r2SCAN gives AlHf$_4$N$_3$ (P6$_3$/mmc) a net magnetization of 0.0 μB per atom. r2SCAN predicts that TlGe$_2$Te$_3$ (Imm2) has a formation enthalpy of -0.1 eV/atom. r2SCAN predicts that NbNCl (Pmmn) has an absolute reflectance anisotropy between polarizations at 633 nm of 75 points, an average interband ε$_2$ from 800 to 2500 nm of 3.3, a ⟨σ$_{abs}$⟩/V over the 700–1350 nm band for a small sphere in H₂O of 3.2 μm² per μm³ and a ⟨σ$_{abs}$⟩/V over the 400–700 nm band for a small sphere in H₂O of 20.8 μm² per μm³. r2SCAN, with independent particles gives palladinite (PdO) an optical constant k of the film at 193 nm of 1.55 and a film refractive index at 193 nm of 2.20. HSE06 predicts that RbAl$_3$SiSb$_2$ (Ama2) has a calculated direct band gap of 0.56 eV, a calculated fundamental gap including spin–orbit effects of 0.26 eV, a volumetric mass density of 3.52 g/cm³ and an E$_{hull}$ (compound itself excluded from the hull) of 74 meV per atom. r2SCAN predicts that Ca2Si5N8 (Cc) has a r2SCAN phonon thermal conductivity in the a direction at 300 K from Boltzmann transport theory of 7.00 W/(m·K), a b-axis κ$_l$ at T = 300 K obtained by solving the BTE with the r²SCAN functional of 4.45 W/(m·K), a κ$_L$ along c at 300 K (r2SCAN-BTE) of 7.51 W/(m·K), a phonon mean free path at which the normalized cumulative κ$_L$ reaches 0.5 (BTE with r2SCAN, T = 300 K) of 69.1 nm, a direction-averaged phonon thermal conductivity of the isotopically pure crystal at 300 K from the Boltzmann transport equation with r2SCAN of 6.30 W/(m·K) and a 4ph scattering rate Γ$_{4ph}$ normalised by the total rate for heat-carrying modes at 300 K (BTE with r2SCAN force constants) of 8.2 %. r2SCAN predicts that LaPb$_3$O (P4/nmm) has a shear modulus of 21 GPa and an E of 54 GPa. r2SCAN+D4 predicts that CdCN$_2$ (P6$_3$/mmc) has a net magnetization of 0.0 μB per atom. r2SCAN+rVV10 predicts that In3W2Se7 (P-6) has a volumetric mass density of 6.83 g/cm³, an E$_{hull}$ (compound itself excluded from the hull) of 28 meV per atom and an E$_{coh}$ of 4.24 eV/atom. r2SCAN predicts that D019 Co3Pt (P63/mmc) has a volumetric mass density of 12.88 g/cm³, an E$_{hull}$ (compound itself excluded from the hull) of -49 meV per atom, an E$_{coh}$ of 5.08 eV/atom and a N(E$_F$) of 0.49 per eV per atom. In experiments on BiCrO3 (monoclinic distorted perovskite, C2/c), the band gap is 1.4 eV (powder, soft X-ray emission and absorption). r2SCAN+U predicts that BiCrO$_3$ (P$\bar{1}$) has a calculated E$_g$ of 2.4 eV. r2SCAN predicts that Nb$_5$C$_4$O (R$\bar{3}$m) has a volume per atom of 11 Å^3/atom. a thermal average over PBEsol's bands (fitted to HSE06's, with spin-orbit coupling) predicts that BePtS$_2$ (P4$_2$/mmc) (carriers: both) has a HSE06 conductivity effective mass of electrons of 0.335 m_e. As measured, HfO2 (P21/c) has a volume of 11.53 Å³/atom (diffraction). r2SCAN, at 300 K with vibrations predicts that anatase HfO$_2$ has a phonon-corrected volume V at 300 K from the r2SCAN meta-GGA of 14.08 Å^3/atom. HSE06+D3 gives ZnGaNOF6 (P3) a formation enthalpy of -2.0 eV/atom. Boltzmann equation in r2SCAN predicts that CuZn$_2$GaS$_4$ (I$\bar{4}$2m) (temperature: 300) has an average κ$_L$ (r2SCAN, 300 K) of 16.0 W/(m·K), a κ$_{lat}$ along the lowest-conductivity axis (T = 300 K, BTE, r²SCAN) of 15.86 W/(m·K), a r2SCAN Boltzmann-transport lattice thermal conductivity anisotropy (highest/lowest direction) at 300 K of 1.02, a mean phonon Γ/ω at 300 K (r2SCAN BTE) of 2.29 % and a relative coherence contribution to the lattice thermal conductivity at 300 K (BTE, r2SCAN) of 1.29 %.